First-principles data

Calculations on CdCl2-type CdBr2 (R-3m) (+1.5% uniaxial strain along [11-20]) with LDA yield a strain energy of 0.758 meV atom⁻¹ and a σ (uniaxial, tension positive) of 0.642 GPa. With r²SCAN+rVV10, we obtain for Cs2Sb2Al2O7 (P-3m1, no. 164) a calculated VBM–CBM gap of 3.92 eV. With r2SCAN, we obtain for AgCuRu (P3m1, no. 156) (constrained to the AgCuAl lattice) a density of electronic states g(E) within roughly 0.2 eV on either side of the Fermi level of 0.994 states/eV per atom, an average band velocity magnitude at EF of 3.750 10⁵ m/s, a direction-averaged ωp of 5.787 eV, an intraband plasma frequency ωp (E ∥ ab) of 6.261 eV, an ωp ∥ c of 4.698 eV and a mean ρ0 × λ over crystal directions of 7.236 10⁻¹⁶ Ω m². Experimentally, unstrained TiO2 (anatase, I41/amd) has a hole mass of 0.8 m_e. With r2SCAN, we obtain for anatase (TiO2) (under biaxial strain of +1% in the (001) plane) a directionally averaged hole effective mass (harmonic mean) of 1.437 m_0, a strain energy of 2.262 meV atom⁻¹ and an avg. in-plane stress (+ = tension) of 3.045 GPa. Experiment gives SnO2 (P42/mnm) a band gap of 3.5 eV (approximate). With GW (G₀W₀@PBE), we obtain for rutile SnO2 (P4_2/mnm, no. 136) a calculated VBM–CBM gap of 2.18 eV. With PET-OMAD-S (machine-learned potential), we obtain for AlBNAs (R3m, no. 160) (remark: without LO-TO splitting) a highest optical phonon frequency at Γ of 849 1/cm. Measurements on Rb2WCl6 (Fm-3m) find a = 9.957 Å (293 K, diffraction). With r2SCAN, we obtain for vacancy-ordered double perovskite Rb2WCl6 (Fm-3m, no. 225) a density ρ of 3.823 g/cm^3, a mean distance to the closest neighbouring atom of 2.629 Å, a length of lattice vector a of 9.953 Å and a Rb-site bond length averaged over the 12 nearest neighbours of 3.521 Å. With PBEsol, we obtain for WNbC2 (P-6m2, no. 187) a density ρ of 11.59 g/cm^3, a mean distance to the closest neighbouring atom of 2.204 Å, a length of lattice vector a of 2.956 Å, a c-axis lattice parameter of 5.696 Å and a W-site bond length averaged over the 6 nearest neighbours of 2.184 Å. Calculations on NbTiMo2 (Fm-3m, no. 225) with PBE yield a density of electronic states g(E) within roughly 0.2 eV on either side of the Fermi level of 1.155 states/eV per atom and an average band velocity magnitude at EF of 4.901 10⁵ m/s. With rigid-ion Morse (force field), we obtain for ordered Mg0.5Zn0.5O (R3m, no. 160) (under biaxial strain of +0.75% in the (0001) plane) a strain energy of 0.966 meV atom⁻¹ and an avg. in-plane stress (+ = tension) of 1.724 GPa. With PBEsol, we obtain for RbTlO2 (R-3m, no. 166) an atomic volume of 16.6 Å³ per atom. With PBE, we obtain for MgZnSe2 (R-3m) (-1.2% uniaxial strain along [0001]) a strain energy of 0.987 meV atom⁻¹ and a σ (uniaxial, tension positive) of -1.270 GPa.